Computed values

In (I4/mmm)
functional: DFT (LDA)
average volume per atom: 24.6 Å^3/atom
expt.: volume = 26.02 Å³/atom (diffraction)

WVSe3Te (P3m1, #156)
functional: r2SCAN+D3(BJ)-ATM
average volume per atom: 21.9 Å^3/atom

SnPb4S4Se (R-3m, #166), +2% biaxial strain in the (0001) plane
functional: hybrid DFT (HSE06)
average volume per atom: 27.2 Å^3/atom

Ba2Sr2P2O (I4/mmm), +1% biaxial strain in the (001) plane
functional: hybrid DFT (HSE06)
average volume per atom: 28.8 Å^3/atom

Mg5SSeTe3 (R3m), +0.8% uniaxial strain along [0001]
functional: DFT (r2SCAN)
average volume per atom: 29.9 Å^3/atom

Nb2GaC (R3m)
functional: MACE-MPA-0 (machine-learned potential)
average volume per atom: 14.8 Å^3/atom

InLa7 (Fm-3m, #225), +1.5% uniaxial strain along [110]
functional: PET-MAD-S 1.6 (machine-learned potential)
remark: doubtful: this method may have relaxed the cell to another structure than the given one
average volume per atom: 33.7 Å^3/atom

WBa2O5 (Pnma, #62), +3.6% uniaxial strain along [100]
functional: DFT (r2SCAN)
average volume per atom: 15.6 Å^3/atom

PdNi2AgCu2 (Cmmm)
functional: hybrid DFT (HSE06)
remark: doubtful
average volume per atom: 16.1 Å^3/atom

LaLiTe2 (R-3m, #166)
functional: DFT (r2SCAN)
average volume per atom: 32.0 Å^3/atom

Zn2MgS3 (I-4m2, #119)
functional: MS0
average volume per atom: 20.6 Å^3/atom

TlPS2Se2 (P1, #1)
functional: DFT (r2SCAN)
average volume per atom: 27.8 Å^3/atom

Si5GeSn4 (I-4m2, #119), at 8 GPa
functional: PBEsol0+SOC
average volume per atom: 23.1 Å^3/atom

SrO (P63/mmc, #194), started as wurtzite
functional: DFT-PBEsol
average volume per atom: 19.8 Å^3/atom
expt.: SrO (Fm-3m): volume = 17.01 Å³/atom (diffraction)

Cs3BO3 (P63/m, #176)
functional: DFT (LDA)
average volume per atom: 26.8 Å^3/atom

BiSn3In2Au4Sb2 (I-42m, #121)
functional: DFT-PBEsol
average volume per atom: 25.2 Å^3/atom